Calculations on InY3Al2N6 (P3m1) with PET-OMAD-S (machine-learned potential) yield a bulk modulus B of 130 GPa.
Calculations on hexagonal HfMoN2 (P-6m2, hexagonal) with PET-MAD-S 1.6 (machine-learned potential) yield a bulk modulus B of 237 GPa.
With MACE-MPA-0 (machine-learned potential), we obtain for In2AuSb3 (P-3m1) a bulk modulus B of 43 GPa.
Calculations on monoclinic Pd3Ni5Si8 (Cm, monoclinic) with PET-OMat-S (machine-learned potential) yield a bulk modulus B of 154 GPa.
Calculations on hexagonal GaAs (P6_3/mmc, hexagonal) with LDA yield a bulk modulus B of 84 GPa. As measured, GaAs (F-43m) has a bulk modulus of 74.8 GPa (single crystal, 300 K, from single-crystal elastic constants).
With PET-MAD-S 1.6 (machine-learned potential), we obtain for lonsdaleite (C) (P6_3/mmc, hexagonal) a bulk modulus B of 401 GPa. Measurements on C (diamond, Fd-3m) find a bulk modulus of 443 GPa (298 K).
Calculations on B2 HfPt with RPBE yield a bulk modulus B of 169 GPa.
With PBE, we obtain for AlPb2NbO6 (Amm2) (Amm2 order with 67% unlike pairs) a bulk modulus B of 146 GPa.
With PBE, we obtain for cubic SiSn (F-43m, cubic) a bulk modulus B of 55 GPa.
With MACE-MPA-0 (machine-learned potential), we obtain for rhombohedral Hf5B4N (R-3m, rhombohedral) a bulk modulus B of 180 GPa.
Calculations on delta-VN with PBEsol yield a bulk modulus B of 348 GPa. In the lab, VN (Fm-3m) shows a bulk modulus of 268 GPa (single crystal, film, Voigt-Reuss-Hill average of measured single-crystal elastic constants).
With SevenNet-l3i5 (machine-learned potential), we obtain for cubic CoRuAl (F-43m, cubic) a bulk modulus B of 175 GPa.
Calculations on CdHgI4 (P-4m2) with PBE+D3 yield a bulk modulus B of 14 GPa.
Calculations on NaLaS2 (R-3m) (at 4.5 GPa) with PBEsol yield a bulk modulus B of 61 GPa.
With BLYP, we obtain for bcc Nb (at 2 GPa) a bulk modulus B of 169 GPa. In experiments on Nb (Im-3m) at ambient pressure, the bulk modulus is 170.2 GPa (298 K, isothermal).
With SevenNet-0 (machine-learned potential), we obtain for tetragonal Sc2InBN4 (P4/mmm, tetragonal) a bulk modulus B of 132 GPa.
Calculations on trigonal YScMn2O6 (P-3m1, trigonal) with PET-OMat-S (machine-learned potential) yield a bulk modulus B of 162 GPa.
With SevenNet-0 (machine-learned potential), we obtain for monoclinic Ta5TiC6 (C2/m, monoclinic) a bulk modulus B of 299 GPa.
With PET-OMat-S (machine-learned potential), we obtain for delta′-NbN (started as P63/mmc) a bulk modulus B of 324 GPa. As measured, NbN (hexagonal epsilon-NbN, P63/mmc) has a bulk modulus of 360 GPa (powder, synchrotron XRD in diamond-anvil cell).
With optB88-vdW, we obtain for monoclinic BiTaBr8 (P2/m, monoclinic) a bulk modulus B of 20 GPa.
Calculations on ZrWO5 (C2) (C2 order) with MACE-MPA-0 (machine-learned potential) yield a bulk modulus B of 171 GPa.
With PET-OMat-S (machine-learned potential), we obtain for rhombohedral Zr6TiN7 (R-3m, rhombohedral) a bulk modulus B of 239 GPa.
Calculations on trigonal MnRuCo2Si2 (P-3m1, trigonal) with PET-OMat-S (machine-learned potential) yield a bulk modulus B of 206 GPa.
Calculations on hexagonal Na3Bi (P63/mmc) with LDA yield a bulk modulus B of 21 GPa.